Cu1 Na1 S3 Si1 (Cc, monoclinic)
functional: r²SCAN
mass density: 2.87 g/cm^3
energy above the convex hull of competing phases: 43 meV per atom
energy of cohesion: 3.91 eV/atom

Au6 Ge3 P12 Si6 Sn1(21-31) (R3m, rhombohedral)
functional: r²SCAN
remark: perhaps lowered by a distortion
surface energy γ: 0.87 J m⁻²

Ca2 O4 Pt1 (Pbca, orthorhombic)
functional: r²SCAN
total magnetic moment per atom: 0.00 Bohr magnetons per atom

Mg6 Pd3 Sn1 (P4/mmm, tetragonal)
functional: PBEsol
mass density: 5.24 g/cm^3
energy above the convex hull of competing phases: 55 meV per atom
total DOS at the Fermi energy: 0.39 per eV per atom

B4 O12 Si3 (P1, triclinic)
functional: r2SCAN+rVV10
mass density: 2.29 g/cm^3
energy of cohesion: 6.61 eV/atom

Al4 Fe3 Si1 (P4/mmm, tetragonal)
functional: PBEsol
shear modulus: 111 GPa
Young's modulus of elasticity: 275 GPa

Ca1 F3 In1 (R3m, rhombohedral)
functional: r²SCAN
B0: 38 GPa

Cs1 Rh1 Te2 (R-3m, rhombohedral), carriers: electrons
functional: a model fitted to full electron-phonon transport (PBEsol, on bands fitted to HSE06's, with spin-orbit coupling)
maximum n-type power factor (direction-averaged, from a model fitted to full matrix elements): 56 μW/(cm K²)

PbMnO3 (P63mc)
functional: r2SCAN+U
ΔEf: -1.62 eV/atom

F3 N1 O1(02-21) (R3m, rhombohedral)
functional: r2SCAN+rVV10
surface energy γ: 0.07 J m⁻²

LiCuFeSnS4 (I-4)
functional: r²SCAN
total magnetic moment per atom: 0.00 Bohr magnetons per atom

N8 W2 Zr3 (Cmce, orthorhombic)
functional: r²SCAN
mass density: 7.15 g/cm^3
energy of cohesion: 6.61 eV/atom

Co5Pt (P-62m)
functional: r²SCAN
ΔEf: -0.03 eV/atom

As1 Sc1 Se1 (P4/nmm, tetragonal)
functional: PBEsol
ΔEf: -1.30 eV/atom

Li3 N6 O10 Y13 (P4/mmm, tetragonal)
functional: r²SCAN
B0: 155 GPa

Sr2NiWO6 (I4/m)
functional: r2SCAN+U
total magnetic moment per atom: 0.00 Bohr magnetons per atom

MgGeP2 (I-42d)
functional: DD-RSH-CAM with spin-orbit coupling
calculated DD-RSH-CAM minimum direct gap minus fundamental gap: 0.00 eV

Tb4PtGa12 (Im-3m)
functional: PBEsol
fully quasi-harmonic average linear thermal expansivity at 300 K using the PBEsol functional: 16.0 ppm/°C
proportion of the positive thermal expansion contribution cancelled by negative-Grüneisen phonons at 300 K in PBEsol: 0.00 %

CuAlO2 (Pna21)
functional: DD-RSH-CAM with spin-orbit coupling
calculated DD-RSH-CAM minimum direct gap minus fundamental gap: 0.00 eV

MgHf3CN3 (Pm-3m)
functional: r²SCAN
smallest eigenvalue of the plasma frequency tensor: 4.88 eV
ωp,mid/ωp,max (principal values): 1
fraction of incident solar radiation absorbed by a flat surface: 56 %
light transmittance τv of a layer of thickness 200 nm under daylight illumination: 4 %
−ε1/ε2 at 555 nm: 0.00
power reflection coefficient at 555 nm: 14 %

Ga6 Rh1 (C2/c, monoclinic)
functional: r²SCAN
volume per atom: 16.8 Å³ per atom

CdSeS (P213), temperature: 600, bands: hse06, carriers: holes, doping: 19
functional: phonons at Γ and the response to a field (r2SCAN+rVV10)
static dielectric constant used in AMSET: 14.0
ħω_po: 21 meV

La1 Nb6 O12 Sc1 (P-31m, trigonal)
functional: r2SCANh
optical dielectric constant: 8.43
lowest optical phonon frequency at Γ: 75 1/cm
maximum zone-center phonon frequency with LO-TO splitting: 731 1/cm

N2 O9 Pd1 Si4 (P-1, triclinic)
functional: the Bethe-Salpeter equation for an X-ray absorption spectrum (on r2SCAN's bands)
BSE-calculated cross-section σ at the first peak of the nitrogen K-edge NEXAFS spectrum: 11.91 Mb

Ta5Nb3O12 (R-3), (01-12) surface
functional: r²SCAN
surface energy γ: 1.06 J m⁻²

HgCd2ZnSe4 (Pmn21)
functional: r2SCAN+rVV10
highest principal lattice thermal conductivity (LTC) at 300 K from an r2SCAN phonon BTE calculation: 1.36 W m-1 K-1

S2 Si1 (I213, cubic)
functional: r²SCAN
highest Γ-point phonon frequency without LO–TO splitting: 576 1/cm
position of the strongest Raman peak between 120 and 400 cm⁻¹: 367 1/cm
absolute Raman efficiency of the dominant line in the 120–400 cm⁻¹ window: 430.4 10⁻⁹ per cm and steradian
integrated intensity of the strongest Raman peak between 120 and 400 cm⁻¹ relative to the whole spectrum: 33 %
total Raman efficiency S_tot in the 120–400 cm⁻¹ window without LO lines: 847.1 10⁻⁹ per cm and steradian
measured: S2 Si1 (bulk chain structure of edge-sharing tetrahedra, Ibam): highest zone-centre phonon 630 cm⁻¹ (Raman)

Bi12 O20 Sn1 (I23, cubic), wavelength: 248, thickness: 2000, diameter: 50, bias: 3, gap: HSE06, bands: semilocal, shift: 1.48
functional: AMSET (on r2SCAN's bands)
remark: with an input set by hand
μe in the photodiode: 15.2 cm²/Vs
hole drift mobility in the photodiode: 8.5 cm²/Vs

KYHf3CN4 (P63mc)
functional: HSE06
lattice thermal conductivity along the most conductive direction at 300 K from the Boltzmann transport equation with HSE06: 21.37 W m-1 K-1

H6 Mg1 Zr2 (P-3m1, trigonal), spin-orbit: if heavy
functional: r²SCAN
electrical resistivity of a square nanowire 8 nm wide at 300 K (r2SCAN, with any SOC correction): 28.4 micro-ohm cm

B1 H1 N1 (P21/c, monoclinic)
functional: r2SCAN+rVV10
mass density: 1.62 g/cm^3
energy above the convex hull of competing phases: 99 meV per atom
energy of cohesion: 5.32 eV/atom

As10 Co5 Ni5 Sc5 Ti1 Zr4 (R3m, rhombohedral)
functional: r²SCAN
mass density: 6.80 g/cm^3
energy above the convex hull of competing phases: 65 meV per atom
energy of cohesion: 5.05 eV/atom